Task: estimate the PBEsol result for a Zn substitutional on Al (Zn(Al)) (site 1 of 2) in orthorhombic MnGaAl (space group No. 38) (1-in-12 replacement).
Answer: cell length a 4.205 Å, unit cell dimension b 5.220 Å, c lattice constant 8.417 Å, average nearest-neighbor distance at the 10-coordinate dopant site 2.680 Å and volume change per atom 0.031 %

Task: estimate the r²SCAN result for a Rb substitutional on Ba (Rb(Ba)) (next to 6 Ba, 3 Pt and 4 Si) in orthorhombic Ba2PtSi (space group No. 38) (1-in-16 replacement).
Answer: cell length a 4.514 Å, unit cell dimension b 5.148 Å, c lattice constant 10.86 Å, average nearest-neighbor distance at the 13-coordinate dopant site 3.775 Å and volume change per atom 0.444 %

Q: What does r²SCAN give for a Hf substitutional on Zr (Hf(Zr)) in cubic Ba2ScZrO6 (space group No. 225) (1-in-4 replacement)?
A: The cell length a is 8.383 Å, the average nearest-neighbor distance at the 6-coordinate dopant site is 2.081 Å and the volume change per atom is -0.237 %.

Task: estimate the r²SCAN result for trigonal Ta23TiAl6C18 (space group No. 157).
Answer: cell length a 5.400 Å and c lattice constant 24.18 Å

When Cu2HgSnTe4 (I-42m) is measured, a = 6.191 Å (tetragonal).
Task: estimate the r²SCAN result for stannite Cu2HgSnTe4.
Answer: cell length a 6.263 Å and c lattice constant 12.35 Å

Task: estimate the r²SCAN result for a Co substitutional on Cu (Co(Cu)) (next to 3 Au, 5 In and 6 Ni) in trigonal Ni5AuCu2In4 (space group No. 156) (1-in-6 replacement).
Answer: cell length a 4.271 Å, c lattice constant 11.07 Å, average nearest-neighbor distance at the 14-coordinate dopant site 2.853 Å and volume change per atom -0.100 %

Q: What does r2SCAN+D3(BJ) give for a Cd substitutional on In (Cd(In)) (site 1 of 5) in triclinic In5Ga3Te2Se6 (space group No. 1) (1-in-10 replacement)?
A: The cell length a is 4.028 Å, the unit cell dimension b is 8.611 Å, the c lattice constant is 13.89 Å, the average nearest-neighbor distance at the 4-coordinate dopant site is 2.678 Å and the volume change per atom is -0.900 %.

Task: estimate the r²SCAN result for a Pb substitutional on Au (Pb(Au)) in tetragonal AuCl (space group No. 141) (1-in-16 replacement).
Answer: cell length a 6.982 Å, c lattice constant 8.681 Å and average nearest-neighbor distance at the 2-coordinate dopant site 2.840 Å

Task: estimate the r²SCAN result for a Sb substitutional on Si (Sb(Si)) (site 3 of 3) in tetragonal Fe4TiSi3 (space group No. 123) (1-in-12 replacement).
Answer: cell length a 3.968 Å, c lattice constant 5.585 Å, average nearest-neighbor distance at the 8-coordinate dopant site 2.462 Å and volume change per atom 2.835 %

Task: estimate the r²SCAN result for a Cu substitutional on Mn (Cu(Mn)) in orthorhombic MnFeCo3Ni3 (space group No. 47) (1-in-4 replacement) (remark: doubtful: the cells may differ in a second way, such as a distortion that only some of them made, so their differences needn't come from the stated change).
Answer: cell length a 3.609 Å, unit cell dimension b 3.686 Å, c lattice constant 6.684 Å, average nearest-neighbor distance at the 12-coordinate dopant site 2.495 Å and volume change per atom -0.667 %

Experiment gives Ba3As2O8 (R-3m) a = 5.767, c = 21.163 Å (diffraction).
Q: What does r²SCAN give for rhombohedral Ba3As2O8 (space group No. 166)?
A: The cell length a is 5.789 Å and the c lattice constant is 21.29 Å.

Task: estimate the PBEsol result for Pt substituting for Ni (site 1 of 3) in Co4Ni3Cu3 (space group P3m1) (8.33% Pt).
Answer: cell length a 2.478 Å, c lattice constant 20.36 Å, average nearest-neighbor distance at the 12-coordinate dopant site 2.511 Å and volume change per atom 1.361 %

Q: What does r²SCAN give for Ba2NiO4 (space group I4/mmm)?
A: The cell length a is 3.946 Å and the c lattice constant is 13.04 Å.

Task: estimate the PBEsol result for a Ni substitutional on Co (Ni(Co)) in monoclinic Mg4Co (space group No. 15) (1-in-6 replacement).
Answer: cell length a 7.888 Å, unit cell dimension b 12.55 Å, c lattice constant 5.130 Å, average nearest-neighbor distance at the 10-coordinate dopant site 2.627 Å and volume change per atom 0.326 %

When Fe5Si3 (P63/mcm) is measured, a = 6.75 Å (Mn5Si3 type, high-temperature phase).
Task: estimate the r²SCAN result for Fe5Si3 (space group P63/mcm).
Answer: cell length a 6.710 Å and c lattice constant 4.661 Å

Task: estimate the r2SCAN+D3(BJ) result for a Te substitutional on S (Te(S)) in beta-GaS (space group No. 194) (1-in-16 replacement).
Answer: cell length a 3.608 Å and average nearest-neighbor distance at the 3-coordinate dopant site 2.587 Å

In the lab, Hf3Te2 (I4/mmm) shows a = 3.684, c = 17.901 Å (cell quoted from ICSD entry 75936).
Q: What does r2SCAN+rVV10 give for tetragonal Hf3Te2 (space group No. 139)?
A: The cell length a is 3.680 Å and the c lattice constant is 18.29 Å.

Q: What does HSE06 give for tetragonal K4GaBr5 (space group No. 79)?
A: The cell length a is 10.45 Å and the c lattice constant is 6.642 Å.

Q: What does r²SCAN give for an O substitutional on Cl (O(Cl)) in cubic Fr2AgInCl6 (space group No. 225) (1-in-24 replacement)?
A: The cell length a is 10.54 Å, the average nearest-neighbor distance at the 2-coordinate dopant site is 2.097 Å and the volume change per atom is -1.161 %.

Task: estimate the HSE06 result for orthorhombic GaAl4P2As3 (space group No. 44).
Answer: cell length a 3.951 Å, unit cell dimension b 3.951 Å, c lattice constant 27.97 Å, ρ 3.532 g/cm³, average nearest-neighbour interatomic distance 2.409 Å and average nearest-neighbor distance around As (CN = 4) 2.443 Å

Q: What does HSE06 give for a F substitutional on O (F(O)) in trigonal BaTlO6I (space group No. 149) (1-in-18 replacement)?
A: The cell length a is 5.591 Å, the c lattice constant is 5.631 Å and the volume change per atom is 1.744 %.

Q: What does HSE06 give for Te substituting for Se (4-fold site) in La2Se3 (space group P21/m) (1 in 24)?
A: The cell length a is 8.417 Å, the unit cell dimension b is 4.275 Å, the c lattice constant is 8.529 Å, the average nearest-neighbor distance at the 4-coordinate dopant site is 3.169 Å and the volume change per atom is 0.762 %.

Task: estimate the r²SCAN result for Ta substituting for Zr in Zr2NiZn3 (space group P63/mmc) (1 in 12).
Answer: cell length a 5.105 Å, c lattice constant 8.245 Å, average nearest-neighbor distance at the 16-coordinate dopant site 2.989 Å and volume change per atom -0.909 %

Q: What does r²SCAN give for cubic Cs4HF3 (space group No. 221)?
A: The cell length a is 6.067 Å.